Ti2NiSi3 (space group C222, #21)
functional: PET-OMat-S (machine-learned potential)
remark: without LO-TO splitting
highest optical phonon frequency at Γ: 402 cm-1

Sc3InN4 (space group Pm-3m), on the lattice of Sc3TiN4
functional: PET-MAD-S 1.6 (machine-learned potential)
remark: without LO-TO splitting
highest optical phonon frequency at Γ: 593 cm-1

ScH2F (space group P4/mmm, #123)
functional: DFT-PBE
remark: without LO-TO splitting
highest optical phonon frequency at Γ: 1463 cm-1

Sn3Ge3As8 (space group R3, #146)
functional: SevenNet-l3i5 (machine-learned potential)
remark: without LO-TO splitting
highest optical phonon frequency at Γ: 217 cm-1

K2Ag2SeTe (space group P4mm, #99), +2.4% uniaxial strain along [001], other dimensions held
functional: PET-OMat-S+D3(BJ) (machine-learned potential)
remark: without LO-TO splitting
highest optical phonon frequency at Γ: 143 cm-1

Sr2HfSnO6 (space group I4/m, #87)
functional: DFT-r2SCAN
remark: without LO-TO splitting
highest optical phonon frequency at Γ: 807 cm-1

anatase-type zirconia, +3% biaxial strain in the (001) plane, other dimensions held
functional: DFT-PBEsol
remark: without LO-TO splitting
highest optical phonon frequency at Γ: 530 cm-1
observed: unstrained ZrO2 (monoclinic, P21/c): highest zone-centre phonon = 753 cm⁻¹ (powder, Raman spectroscopy)

CdZn7S6Te2 (space group P3m1)
functional: Stillinger-Weber (force field)
remark: without LO-TO splitting
highest optical phonon frequency at Γ: 446 cm-1